[DFT-PBE] trigonal Al3P2As (space group P3m1): lattice parameter along the a axis = 3.947 angstrom, c-axis length = 9.661 angstrom
[DFT-PBEsol] orthorhombic MoSiO4 (space group Cmmm): lattice parameter along the a axis = 6.343 angstrom, unit-cell parameter b = 6.548 angstrom, c-axis length = 2.686 angstrom
[DFT-PBE] W2MoGe2Si4 (space group Cm), Ga substituting for Ge (next to 1 Mo, 5 Si and 4 W), 1 in 6: lattice parameter along the a axis = 12.66 angstrom, unit-cell parameter b = 3.260 angstrom, c-axis length = 8.031 angstrom, average of the 10 shortest interatomic distances from the doping site = 2.688 angstrom, ΔV/V (per-atom volumes) = 0.029 %
[DFT-PBE] GeSe2 (space group Fdd2): lattice parameter along the a axis = 11.73 angstrom, unit-cell parameter b = 24.15 angstrom, c-axis length = 8.594 angstrom, density = 3.775 g cm⁻³, avg. NN distance r_NN = 2.396 angstrom, shortest interatomic distance = 2.395 angstrom; vs experiment: GeSe2 (orthorhombic): density = 4.345 g/cm³
[PBE+D3(BJ)] NiSe (space group P4/nmm): lattice parameter along the a axis = 3.595 angstrom, c-axis length = 5.161 angstrom, density = 6.853 g cm⁻³, avg. NN distance r_NN = 2.356 angstrom, average layer-to-layer distance = 5.161 angstrom; vs experiment: NiSe (phase not stated): density = 7.2 g/cm³ (300 K)
[DFT-PBEsol] Hf5ZrC6 (space group C2/m): lattice parameter along the a axis = 16.96 angstrom, unit-cell parameter b = 3.265 angstrom, c-axis length = 5.652 angstrom
[rev-vdW-DF2] trigonal TaMoS3Se (space group P3m1), As(S) (site 3 of 3), doped with 8.33% arsenic: lattice parameter along the a axis = 3.281 angstrom, c-axis length = 12.46 angstrom, average of the 3 shortest interatomic distances from the doping site = 2.619 angstrom, ΔV/V (per-atom volumes) = 0.546 %
[PBE+D3(BJ)] monoclinic Bi2Sb2Se3Te3 (space group Cm): lattice parameter along the a axis = 7.288 angstrom, unit-cell parameter b = 4.207 angstrom, c-axis length = 19.57 angstrom, density = 7.148 g cm⁻³, avg. NN distance r_NN = 2.978 angstrom, Se–neighbour distance averaged over the 3 closest atoms = 2.970 angstrom
[PBE+D3(BJ)] rhombohedral AuSbTe2 (space group R3m), Ag(Au), sublattice concentration 1/7: lattice parameter along the a axis = 4.165 angstrom, c-axis length = 21.25 angstrom, average of the 6 shortest interatomic distances from the doping site = 2.865 angstrom, ΔV/V (per-atom volumes) = 0.302 %
[DFT-PBE] orthorhombic CuZnSn (space group Fmmm): lattice parameter along the a axis = 5.254 angstrom, unit-cell parameter b = 8.982 angstrom, c-axis length = 9.646 angstrom, density = 7.227 g cm⁻³, avg. NN distance r_NN = 2.689 angstrom, shortest interatomic distance = 2.610 angstrom
[DFT-PBEsol] Cr5P4I4 (space group P3m1), Te substituting for I (3-fold site), 1 in 8: lattice parameter along the a axis = 7.238 angstrom, c-axis length = 5.880 angstrom, average of the 3 shortest interatomic distances from the doping site = 2.676 angstrom, ΔV/V (per-atom volumes) = -1.037 %
[DFT-PBE] trigonal Ge (space group P-3m1), biaxially strained by -2% in the (0001) plane: lattice parameter along the a axis = 3.983 angstrom, c-axis length = 6.738 angstrom
[DFT-PBE] Mg2CdZnO4 (space group Pm): lattice parameter along the a axis = 5.399 angstrom, unit-cell parameter b = 3.360 angstrom, c-axis length = 5.893 angstrom
[DFT-PBEsol] Al3GaO6 (space group R3): lattice parameter along the a axis = 4.832 angstrom, c-axis length = 13.12 angstrom
[DFT-PBEsol] rhombohedral Rb3Au3Sb2 (space group R-3m): lattice parameter along the a axis = 6.392 angstrom, c-axis length = 21.80 angstrom, density = 7.045 g cm⁻³, avg. NN distance r_NN = 3.052 angstrom, Rb–neighbour distance averaged over the 14 closest atoms = 3.861 angstrom; vs experiment: a = 6.443, c = 21.69 Å (diffraction)
[DFT-PBEsol] monoclinic Y2O3: lattice parameter along the a axis = 13.83 angstrom, unit-cell parameter b = 3.471 angstrom, c-axis length = 8.558 angstrom, density = 5.563 g cm⁻³, avg. NN distance r_NN = 2.221 angstrom, angle between the a and c axes of the conventional cell = 100.2 degrees; vs experiment: a = 13.892, b = 3.494, c = 8.614 Å (synchrotron powder XRD, on the paper's own axes), density = 5.41 g/cm³ (monoclinic, theoretical (X-ray) density)